Calculations on CaGeF6 (space group R-3) with r²SCAN+rVV10 yield a bulk modulus B_0 of 23 GPa.
With an optimally tuned hybrid with spin-orbit coupling, we obtain for Al7Ge8SbO28 (space group P1) a theoretical energy gap of 6.01 eV.
Calculations on Au2Ga2Te3Se (space group C2) with r²SCAN+rVV10 yield a formation energy of -0.25 eV/atom.
Calculations on orthorhombic KAg5Cd7 (space group Imm2, no. 44) with r²SCAN yield a crystallographic density D_x of 8.22 g/cc, an E_hull (compound itself excluded from the hull) of 21 meV per atom, a cohesive energy per atom of 1.81 eV/atom and a N(E_F) of 0.38 per eV per atom.
With RPBE against the same mixture relaxed again, we obtain for cubic LiCu2Si (space group Fm-3m, no. 225) (compare: mixture) an E_RPBE(compound) − E_RPBE(competing-phase mixture) of 4 meV per atom.
With the study of adsorption in the RPA (on RPBE's orbitals and structures), we obtain for a (001)-oriented surface of monoclinic Zr4N5 (space group C2/m, no. 12) an E_top − E_other for CO (RPA, most favorable other site) of 0.04 eV.
Calculations on orthorhombic CaYO(BO3) (space group Pnma, no. 62) with r²SCAN+rVV10 yield a net spin moment of 0.00 μ_B/atom.
With r²SCAN+rVV10, we obtain for trigonal MgCdTe2 (space group P3m1, no. 156) a bulk modulus B_0 of 40 GPa.
With HSE06, we obtain for zircon ScVO4 a theoretical smallest valence-to-conduction band separation at the same k-point of 4.17 eV. Experimentally, ScVO4 (I41/amd) has an optical gap of 3.49 eV (77 K, lowest band of the luminescence excitation spectrum).
Calculations on orthorhombic TiWB (space group Cmcm, no. 63) with r²SCAN yield a shear modulus of 142 GPa and an E-modulus of 358 GPa.
Calculations on tetragonal CdIn2Se4 (space group I-42m, no. 121) with r²SCAN+rVV10 yield a volume of 28.4 Å³ per atom.
With r²SCAN+rVV10, we obtain for Hg5Te4Se (space group R3m) a formation energy of -0.17 eV/atom.
With r²SCAN, we obtain for a (100)-oriented surface of orthorhombic HoNiSi2 (space group Cmcm, no. 63) (no spin) a work function φ of 4.23 eV.
With r²SCAN, we obtain for Cu at infinite dilution in orthorhombic TaMo5 (space group Cmmm, no. 65) a solution enthalpy ΔH_sol of copper of 1.22 eV, an enthalpy of solution of Cu at saturation of 1.22 eV, a relaxation volume of the Cu solute of -5.1 Å3 and an enthalpy of solution at saturation relative to that from the pure element of 0.00 eV.
With r²SCAN+rVV10, we obtain for trigonal Ba7AgGa5Se15 (space group P31c, no. 159) a net spin moment of 0.00 μ_B/atom.
Calculations on a (001)-oriented surface of orthorhombic Cu2FeO4 (space group Imma, no. 74) with r²SCAN+U+rVV10 (remark: may be polar) yield a surface energy per unit area of 1.20 J/m2.